{"compound": "LiMoO3F", "space_group": "C2/m", "method": "HSE06 hybrid DFT", "V/N [A^3/atom]": 13}
{"compound": "lead platinum sulfide (Pb4PtS3)", "space_group": "Pm-3m", "method": "r2SCAN meta-GGA", "V/N [A^3/atom]": 25}
{"compound": "MgHfNb2N4", "space_group": "P-3m1", "method": "r2SCAN meta-GGA", "V/N [A^3/atom]": 11}
{"compound": "Tl3InCl4", "space_group": "R-3m", "method": "r2SCAN+rVV10", "V/N [A^3/atom]": 27}
{"compound": "Zn4SbPI2", "space_group": "R3m", "method": "r2SCAN+rVV10", "V/N [A^3/atom]": 26}
{"compound": "lutetium yttrium germanide (Lu2Y2Ge3)", "space_group": "I2_13", "method": "r2SCAN meta-GGA", "V/N [A^3/atom]": 24}
{"compound": "CrVO4-type GaPO4", "space_group": "Cmcm", "measured": "GaPO4 (P3121): volume = 12.60 Å³/atom (173 K, diffraction)", "method": "r2SCAN+D4", "V/N [A^3/atom]": 10}
{"compound": "intermetallic Ta2MoRe", "space_group": "Fm-3m", "method": "GGA-PBEsol", "V/N [A^3/atom]": 16}
{"compound": "iridium palladium platinum phosphide (IrPd6Pt9P2)", "space_group": "C2/m", "method": "r2SCAN meta-GGA", "V/N [A^3/atom]": 15}
{"compound": "lithium gold telluride (Li2AuTe)", "space_group": "Fm-3m", "method": "GGA-PBEsol", "V/N [A^3/atom]": 18}
{"compound": "β-bismuth(I) iodide", "measured": "volume = 39.78 Å³/atom (diffraction)", "method": "rev-vdW-DF2", "V/N [A^3/atom]": 41}
{"compound": "CaGeI4", "space_group": "P2_1/m", "method": "optB88-vdW", "V/N [A^3/atom]": 38}
{"compound": "calcium yttrium telluride (CaY2Te4)", "space_group": "P2/m", "method": "r2SCAN+rVV10", "V/N [A^3/atom]": 34}
{"compound": "lead tin sulfide (PbSn2S3)", "space_group": "I4/mmm", "method": "r2SCAN+rVV10", "V/N [A^3/atom]": 25}
{"compound": "rubidium metazirconate (Rb2ZrO3)", "space_group": "Cmc2_1", "method": "r2SCAN meta-GGA", "V/N [A^3/atom]": 20}
{"compound": "AlGeO4B", "space_group": "Pnma", "method": "r2SCAN meta-GGA", "V/N [A^3/atom]": 11}
{"compound": "CsAgP2O6", "space_group": "C2", "method": "r2SCAN meta-GGA", "V/N [A^3/atom]": 18}
{"compound": "molybdenum aluminum silicide (Mo2AlSi3)", "space_group": "P4mm", "method": "r2SCAN meta-GGA", "V/N [A^3/atom]": 14}
{"compound": "potassium fluoride (KF3)", "space_group": "R-3m", "method": "r2SCAN+rVV10", "V/N [A^3/atom]": 14}
{"compound": "Be3Rb4P3Br", "space_group": "P-6m2", "method": "r2SCAN+rVV10", "V/N [A^3/atom]": 31}
{"compound": "intermetallic NpRh3", "space_group": "Pm-3m", "measured": "volume = 16.41 Å³/atom (diffraction)", "method": "r2SCAN meta-GGA", "V/N [A^3/atom]": 16}
{"compound": "niobium oxide trifluoride (NbOF3)", "space_group": "Imm2", "method": "r2SCAN+rVV10", "V/N [A^3/atom]": 13}
{"compound": "silver monobromide (AgBr)", "space_group": "P6_3/mmc", "measured": "AgBr (Fm-3m): volume = 24.04 Å³/atom (diffraction)", "method": "r2SCAN meta-GGA", "V/N [A^3/atom]": 24}
{"compound": "barium copper hydride (BaCuH3)", "space_group": "I4/mcm", "method": "r2SCAN meta-GGA", "V/N [A^3/atom]": 12}